DFT results

Compound  Symmetry  System  Method  Remark  Highest Γ-point phonon frequency [cm-1]  lab value
β-InSe  P6₃/mmc  under uniaxial strain of +1% in the [112̄0] direction  rVV10  without LO-TO splitting  210  unstrained InSe (P63/mmc): highest zone-centre phonon = 227 cm⁻¹ (micro-Raman at room temperature)
ScZrRuFe  F4̄3m  -2.25% (001) biaxial strain, out-of-plane dimension fixed  DFT (PBEsol)  without LO-TO splitting  284  -
Na₂PbI₄  Cmmm  biaxially strained by -1.2% in the (001) plane  DFT (PBEsol)  without LO-TO splitting  157  -
Ba₂NF  R3̄m  biaxially strained by +2.4% in the (0001) plane  DFT (PBEsol)  without LO-TO splitting  364  -
Mg₃PCl₃  Pm  -  r2SCAN meta-GGA  without LO-TO splitting  439  -
GaAl3BAs5  R3m  -0.75% biaxial strain in the (0001) plane  PET-MAD-S 1.6 (machine-learned potential)  without LO-TO splitting  618  -
In3GaP3As  Pm  -  DFT (PBEsol)  without LO-TO splitting  344  -
TaNbMo₂P₄  Pmm2  -  DFT (PBEsol)  without LO-TO splitting  438  -
PbVAsO₆  P312  -  HSE06 hybrid DFT  without LO-TO splitting  752  -
W₇Ge  Pm3̄  -  DFT (PBEsol)  without LO-TO splitting  259  -
hexagonal Na₃P  P6₃/mmc  -  DFT (PBEsol)  without LO-TO splitting  235  -
PdAgNiSn₂  P3m1  -  SevenNet-0 (machine-learned potential)  without LO-TO splitting  179  -
Au2Ag3  R-3m  on the lattice of Ni2Ag3  DFT (PBEsol)  without LO-TO splitting  265  -
LaAgGa2Al  I-4m2  -  DFT-LDA  without LO-TO splitting  266  -
chalcopyrite CuGaS2  I-42d  -3% uniaxial strain along [110]  r2SCAN meta-GGA  without LO-TO splitting  369  unstrained CuGaS2 (chalcopyrite, I-42d): highest zone-centre phonon = 372 cm⁻¹ (Raman spectroscopy)
NdCu₂Ge₂  I4/mmm  -  r2SCAN meta-GGA  without LO-TO splitting  238  -
CsOsF₆  R3̄  -  r2SCAN meta-GGA  without LO-TO splitting  674  -
LuZnPO  R3̄m  under uniaxial strain of -1.6% in the [11̄00] direction  r2SCAN meta-GGA  without LO-TO splitting  490  -
BeCdGe₂As₄  I4̄  under uniaxial strain of -2% in the [001] direction  HSE06 hybrid DFT  without LO-TO splitting  481  -
GdCu₂In  Fm3̄m  -  LDA+U  without LO-TO splitting  166  -
Ga₃AlNAs₃  Pm  -  DFT-LDA  without LO-TO splitting  523  -
Hf₂LiGa  Fm3̄m  -  PET-MAD-S 1.6 (machine-learned potential)  without LO-TO splitting  356  -
MnAu₅  P6̄2m  under +4.5% shear between [0001] and [11̄00]  PET-OMat-S (machine-learned potential)  without LO-TO splitting  159  -
AlGa₃P₃As  R3m  -  PET-OMat-S (machine-learned potential)  without LO-TO splitting  430  -
ordered Hf₀.₇₅Zr₀.₂₅Se₂  C2/m  -  r2SCAN meta-GGA  without LO-TO splitting  243  -
FeRu3Ga12  Amm2  +3.6% biaxial strain in the (001) plane, other dimensions held  DFT (PBEsol)  without LO-TO splitting  313  -
Zr₂CO  P4/mmm  -  rev-vdW-DF2  without LO-TO splitting  522  -
Pt₅AlGe  P4/mmm  -  HSE06 hybrid DFT  without LO-TO splitting  250  -
CaSnS₂  P4/mmm  lattice fixed to that of CaSnSe₂  DFT (PBEsol)  without LO-TO splitting  167  -
NbRuSi  P4/nmm  -  DFT (PBEsol)  without LO-TO splitting  382  -
rutile-type MgH₂  -  -  PET-OMAD-S (machine-learned potential)  without LO-TO splitting  1490  -
Rb₂PbSb₂  Ibam  -  r2SCAN meta-GGA  without LO-TO splitting  150  -